Simulation summary

formula	symmetry	system	theory	remark	result	lab value
GaAlBN3	Cmc21	neutral B interstitial, 24-atom cell, from the pure elements	r²SCAN	-	formation energy 4.68 eV	-
(10-10)-oriented ZrAl2PbO6 surface	#164	6.0 Å thick layer	HSE	-	specific surface energy 0.22 J/m²	-
Ba2Mg6Sn3	P-62m	-	SevenNet-l3i5 (machine-learned potential)	-	modulus of rigidity (Hill average) 13.98 GPa; polycrystalline Young's modulus (Hill) 36.88 GPa; stiffness matrix element C11 51.66 GPa; stiffness matrix element C12 24.70 GPa; stiffness matrix element C13 23.20 GPa; stiffness matrix element C33 59.67 GPa	-
Ni3PtCo	#160	-	LDA	doubtful: it includes the strain energy of another functional's geometry	formation energy from the elements 0.07 eV per atom	-
(010)-oriented Zn5Pd6Hf surface	#65	18.1 Å thick layer	PET-OMat-S (machine-learned potential)	-	specific surface energy 1.13 J/m²	-
In2Zn3Se6	#146	lead substituting for indium (site 2 of 2), 1 in every 6 substituted	LDA	-	theoretical widest DOS gap near the Fermi level EF 0.577 eV; theoretical electronic gap between occupied and empty levels 0.000 eV	-
Ca6Sc2N2BiSb3	C2	-	GAM	-	mean atomic volume 25.7 Å^3/atom	-
ordered Sr0.5Ca0.5Ni2Sn	#187	neutral calcium-site vacancy, 32-atom supercell, referenced to the pure elements	GGA-PBEsol	-	formation energy 3.28 eV	-
BaCoO3	Cmcm	(100) surface, 8.5 Å film	r²SCAN	-	work function φ 4.78 eV	-
(11-20)-oriented LuCa2SbO6 surface	#148	8.6 Å thick layer	r2SCAN+D4	-	electron affinity 3.14 eV	-
(11-20)-oriented Cs2SiH6 surface	#164	8.6 Å thick layer	PBEsol+D3	-	VBM depth below vacuum 3.57 eV	-
magnesium metasilicate post-perovskite	-	zirconium substituting for magnesium, 1 in every 12 substituted	HSE	-	theoretical widest DOS gap near the Fermi level EF 5.333 eV; theoretical electronic gap between occupied and empty levels 1.580 eV	undoped MgSiO3 (enstatite, Pbca): band gap 8.8 eV (300 K, normal-incidence specular reflectance)
Cs2CdSnTe4	I-42m	-	r²SCAN	-	hole conductivity effective mass (directional harmonic mean) 0.582 m_0	-
(100)-oriented ordered Mg0.5Zn0.5O surface	#129	9.0 Å thick layer	HISS	-	theoretical energy gap 3.21 eV	Mg0.5Zn0.5O (alloy, P63mc): band gap 4.5 eV (film)
CaMg2AsSb	P3m1	(11-20) surface, 13.5 Å film	HSE	-	VBM depth below vacuum 4.66 eV	-
(110)-oriented AlSc4Mg3 surface	#123	9.9 Å thick layer	LDA	-	work function φ 3.41 eV	-
Zn2SnO4	Cmmm	-	SevenNet-0 (machine-learned potential)	-	mean atomic volume 12.2 Å^3/atom	-
(100)-oriented Ga2PtIrBa surface	#129	4.4 Å thick layer	r2SCAN+SOC	-	specific surface energy 0.98 J/m²	-
rubidium hexachlorozirconate (Rb2ZrCl6)	#87	-	GGA-PBEsol	-	B0 10 GPa	-
geikielite (magnesium titanium trioxide)	-	zinc substituting for titanium, 1 in every 8 substituted	HSE	-	theoretical widest DOS gap near the Fermi level EF 3.569 eV; theoretical electronic gap between occupied and empty levels 1.409 eV; cell spin magnetic moment 2 μ_B; max. atomic spin moment ms 0.390 μ_B	undoped MgTiO3 (R-3): band gap 3.7 eV (298 K)
PtNi3Nb8	#107	-	r²SCAN	-	mean atomic volume 16.0 Å^3/atom	-
FeSeS	#14	antimony substituting for sulfur, 1 in every 8 substituted	PET-OMat-S (machine-learned potential)	-	substitution energy 1.34 eV	-
Ga2InS4	#6	-	BEEF-vdW	-	near-Fermi-level density of states (DOS, window half-width ≈ 0.4 eV) 0.192 states/eV per atom; E_mix (ref. In3S4 and Ga3S4, both R-3m) 0.971 meV/atom	-
CoFe2Mn2	#139	neutral boron interstitial defect, 25-atom supercell, referenced to the pure elements	GGA-PBEsol	doubtful: the cells may be in different spin or electronic states, so their differences needn't come from the stated change	formation energy 0.90 eV	-
Ga3P2As	#156	neutral gallium self-interstitial, 48-atom host supercell	HSE	-	theoretical widest DOS gap near the Fermi level EF 1.217 eV; theoretical electronic gap between occupied and empty levels 0.000 eV	-
InNbZr2	-	(110)-oriented film, about 12 Å thick, with aluminum in place of the outermost indium	MS-B86bl	-	near-Fermi-level density of states (DOS, window half-width ≈ 0.2 eV) 1.147 states/eV per atom	-
Zn2CuAg	#119	neutral copper-on-zinc antisite defect (site 1 of 2), 36-atom supercell, referenced to the pure elements	PET-OMat-S (machine-learned potential)	-	formation energy 0.18 eV	-
ZnCo2Y2	#127	neutral cobalt-on-yttrium antisite defect, 30-atom host supercell	r²SCAN	-	near-Fermi-level density of states (DOS, window half-width ≈ 0.4 eV) 0.774 states/eV per atom; near-EF spin polarization -35.41 %; cell spin magnetic moment 13.29 μ_B; max. atomic spin moment ms 1.986 μ_B	-
Hf3S	#82	-	optPBE-vdW	-	near-Fermi-level density of states (DOS, window half-width ≈ 0.4 eV) 0.697 states/eV per atom	-
Pd2F5	#2	neutral fluorine-site vacancy (site 3 of 5), 28-atom supercell, F-rich conditions	r²SCAN	-	formation energy 2.20 eV	-
GaGeSb	P-3m1	neutral Ge vacancy, 24-atom cell	r²SCAN	-	near-Fermi-level density of states (DOS, window half-width ≈ 0.4 eV) 0.251 states/eV per atom	-
Ti3CrRu4	P4/mmm	(110) surface, 4.3 Å film	GGA-PBEsol	-	specific surface energy 2.57 J/m²	-